Compound; Space group; System; Method; Cell volume per atom [A^3/atom]; experiment
GeScSbTe4; I-4m2; +1.5% uniaxial strain along [001]; PW91; 31.4; -
SnCdSTe; R3m; -; DFT-PBE; 32.5; -
Nb3AsP2; C2; (100) biaxial strain, ε = +2.4%; r2SCAN+rVV10; 16.9; -
Al2CuNi; P4/mmm; -; DFT-PBE; 12.7; -
Hf3TiN4; R-3m; -; DFT (LDA); 10.7; -
W2NbTaS8; P-6m2; -; vdW-DF-C09; 18.0; -
CdCa2GeO5; Pmm2; -; DFT-PBE; 20.4; -
Co3Ta; P63/mmc; at p = 5 GPa; MACE-MPA-0 (machine-learned potential); 12.0; Co3Ta (Pm-3m) at ambient pressure: volume 12.36 Å³/atom (diffraction)
Ti2ZrHf2N5; Imm2; (001) biaxial strain, ε = +3%; vdW-DF-cx; 11.3; -
Zn2Pb6S3Se5; Pm; -; PET-OMAD-S (machine-learned potential); 26.4; -
HfZr2TiO8; I-42m; -; DFT-PBEsol; 10.8; -
AlScY6N8; C2/m; (001) biaxial strain, ε = +1%; PET-MAD-S 1.6+D3(BJ) (machine-learned potential); 13.6; -
bixbyite La2O3; -; (111) biaxial strain, ε = +0.8%; DFT-PBEsol; 18.1; unstrained La2O3 (Ia-3): volume 18.62 Å³/atom (diffraction)
Na2TaNbO6; Fm-3m; -; SevenNet-l3i5 (machine-learned potential); 12.8; -
cubic AlPt3; -; -; MACE-MPA-0 (machine-learned potential); 15.1; -
Ti3GeO8; Cm; (100) biaxial strain, ε = +3%; PET-OMat-S+D3(BJ) (machine-learned potential); 11.6; -
rock-salt LaS; Fm-3m; -; PET-OMAD-S (machine-learned potential); 24.7; volume 25.08 Å³/atom (diffraction)
InAl2Sb3; Imm2; -; DFT-PBE; 32.1; -
NaLi2H3; P-3m1; +1% uniaxial strain along [11-20]; DFT-PBEsol; 9.9; -
TaN; I41md; +2% biaxial strain in the (001) plane; SevenNet-0+D3(BJ) (machine-learned potential); 11.0; unstrained TaN (P6/mmm): volume 11.31 Å³/atom (diffraction)
Ni2GaBi; Pmc21; +2.4% uniaxial strain along [001]; DFT-PBEsol; 15.9; -
Li6NAs; P-6m2; -; DFT-PBEsol; 12.2; -
SnGe; F-43m; -; DFT-PBEsol; 28.5; -
MoZrS8; P422; -; SevenNet-l3i5 (machine-learned potential); 19.7; -